{"compound": "orthorhombic ScPb2TaO6", "space_group": "Pmm2", "system": "under biaxial strain of -0.5% in the (001) plane", "method": "GGA-PBEsol", "remark": "without LO-TO splitting", "highest optical phonon frequency at Γ [cm-1]": 753, "experiment": "unstrained ScPb2TaO6 (Fm-3m): highest zone-centre phonon 830 cm⁻¹ (Raman scattering)"}
{"compound": "rhombohedral CdSnAs2", "space_group": "R-3m", "method": "r²SCAN", "density ρ [g/cc]": 6.928, "mean nearest-neighbour distance [Å]": 2.828, "cell parameter a [Å]": 3.997, "c lattice constant [Å]": 19.80, "minimum distance from Sn to any other atom [Å]": 2.819, "experiment": "CdSnAs2 (chalcopyrite, I-42d): density 5.72 g/cm³"}
{"compound": "rhombohedral Ag3LiCl2Br2", "space_group": "R-3m", "system": "at a pressure of 1 GPa", "method": "GGA-PBE", "volume [A^3/atom]": 21.8}
{"compound": "tetragonal TaSbV2O10", "space_group": "P4", "system": "(001) in-plane biaxial strain of +1.6%, no out-of-plane cell relaxation", "method": "GGA-PBEsol", "E_strain [meV atom⁻¹]": 1.935, "avg. in-plane stress (+ = tension) [GPa]": 2.068}
{"compound": "pyrite IrS2", "method": "GGA-PBEsol", "cell parameter a [Å]": 5.672, "density ρ [g/cc]": 9.331, "mean nearest-neighbour distance [Å]": 2.340, "experiment": "IrS2 (Pnma): density 8.43 g/cm³ (300 K)"}
{"compound": "monoclinic HfPtTe4", "space_group": "P2/m", "system": "at a pressure of 4 GPa", "method": "LDA", "electronic DOS in a window of about ±0.2 eV centered on the Fermi energy [states/eV per atom]": 0.441}
{"compound": "monoclinic W2Re2S4TeSe3", "space_group": "Pm", "system": "at a pressure of 1 GPa", "method": "GGA-PBE", "electronic DOS in a window of about ±0.4 eV centered on the Fermi energy [states/eV per atom]": 0.387}
{"compound": "MoWN2", "space_group": "P3m1", "system": "-1% biaxial strain in the (10-10) plane", "method": "GGA-PBE", "volume [A^3/atom]": 10.0}
{"compound": "orthorhombic TaWMo2P4", "space_group": "Amm2", "system": "under biaxial strain of +1% in the (001) plane", "method": "r²SCAN", "maximum distance from P to its first-shell neighbors [Å]": 2.519, "strain perpendicular to the (001) plane [%]": -0.783}
{"compound": "monoclinic YNbO4", "space_group": "P21/c", "system": "under biaxial strain of -1% in the (100) plane", "method": "GGA-PBEsol", "calculated smallest valence-to-conduction band gap at the same k-point [eV]": 2.206, "experiment": "YNbO4 (C2/c): optical gap 4.4 eV (at an unstated temperature, from Tauc plots of transmittance, on a single crystal)"}
{"compound": "rhombohedral In2PSb", "space_group": "R3m", "method": "revPBE+D3(BJ)", "ΔE_f [eV/atom]": -0.04}
{"compound": "trigonal ZrTiSi2O8", "space_group": "P321", "system": "P321 ordering, 0% unlike pairs", "method": "GGA-PBE", "ΔE_f [eV/atom]": -2.94}
{"compound": "monoclinic Cs2Sn2Cl3Br3", "space_group": "Cm", "method": "HSE06", "calculated smallest valence-to-conduction band gap at the same k-point [eV]": 0.377, "experiment": "CsSnCl1.5Br1.5 (alloy, Pm-3m): band gap 2.26 eV (diffuse reflectance)"}
{"compound": "monoclinic Ti3Se2O4", "space_group": "C2", "method": "LDA", "remark": "doubtful", "average electron effective mass [m_e]": 1.34}
{"compound": "ZnO", "method": "LDA", "wavenumber of the lowest-lying optical phonon at the Brillouin zone centre (negative if imaginary) [cm-1]": 94.61}
{"compound": "tetragonal SrMg2N2", "space_group": "P4mm", "system": "-1.5% [100] uniaxial strain", "method": "AM05", "reciprocal of the direction-averaged inverse hole effective mass [m_e]": 1.117, "E_strain [meV atom⁻¹]": 1.912, "uniaxial stress (tension positive) [GPa]": -2.563}